Within MACE-MPA-0 (machine-learned potential), Al₃As₂Sb (space group #156) (remark: without LO-TO splitting) is found to have an ω_max(Γ) of 347 1/cm. WSiC2 (space group P3m1) (+0.75% biaxial strain in the (0001) plane) was studied in GGA-PBE, where its softest optical mode frequency at q = 0 (negative if unstable) equals 155.3 1/cm. Si4GeSn3 (space group Cm) (+1.2% biaxial strain in the (001) plane) was studied in GGA-PBE, where its longest Ge bond length in the first coordination shell equals 2.655 Å and its strain perpendicular to the (001) plane equals -0.985 %. Within MACE-MPA-0 (machine-learned potential), Ac₂ZnSn (space group #225) (-0.5% biaxial strain in the (001) plane) is found to have a softest optical mode frequency at q = 0 (negative if unstable) of 71.20 1/cm. Within r²SCAN, LuTiTeO₆ (space group #149) is found to have a computed electronic band gap of 0.0 eV. Within PBE+D3(BJ), LaScTe₃ (space group #156) (on the lattice of LaAlTe3) is found to have an electron effective mass of 2.35 m₀. GeSi3C (space group Cm) (+3% biaxial strain in the (001) plane) was studied in GGA-PBE, where its density of states within about 0.2 eV of the Fermi energy equals 0.041 states/eV per atom. Within r²SCAN, SrMg3 (space group P63/mmc) (+2.25% biaxial strain in the (0001) plane, other dimensions held) (remark: doubtful) is found to have a ΔE vs. the undeformed cell of 4.222 meV per atom. Within PBE+U, Sn2NiB2O6 (space group P21/c) is found to have a largest on-site spin moment of 1.790 μ_B. Within GGA-PBE, IrCo (space group #166) (-2.25% biaxial strain in the (0001) plane) (remark: not the ground state) is found to have a lattice parameter a of 2.604 Å, a cell parameter along the c axis of 12.76 Å, a density ρ of 16.71 g/cm³, an average nearest-neighbor distance of 2.604 Å, a minimum first-shell coordination distance d_min of Co of 2.604 Å and a longest Co bond length in the first coordination shell of 2.604 Å. Experiment gives Cu2HgI4 (I-42m) a band gap of 1.96 eV (film, optical measurement). tetragonal copper(I) tetraiodomercurate(II) was studied in HSE, where its computed electronic band gap equals 1.7 eV. CuZr (space group #8) (+3% biaxial strain in the (010) plane, other dimensions held) was studied in GGA-PBE, where its average nearest-neighbor distance equals 2.686 Å, its minimum first-shell coordination distance d_min of Cu equals 2.592 Å and its longest Cu bond length in the first coordination shell equals 3.368 Å. K2CaC2O6 (space group R-3m) (+3% biaxial strain in the (0001) plane) was studied in PBE+D4 (remark: doubtful), where its reciprocal of the direction-averaged inverse hole effective mass equals 2.510 m₀. Within GGA-PBEsol, EuVS₄ (space group #141) is found to have a density ρ of 3.763 g/cm³, an average nearest-neighbor distance of 2.242 Å, a lattice parameter a of 8.990 Å, a cell parameter along the c axis of 7.231 Å and a mean first-shell distance at the S site of 2.121 Å. Ru₇Co (space group #123) was studied in GGA-PBE, where its density of states within about 0.2 eV of the Fermi energy equals 1.081 states/eV per atom. MnCu₇Sb₄ (space group #38) was studied in SCAN, where its computed electronic band gap equals 0.0 eV.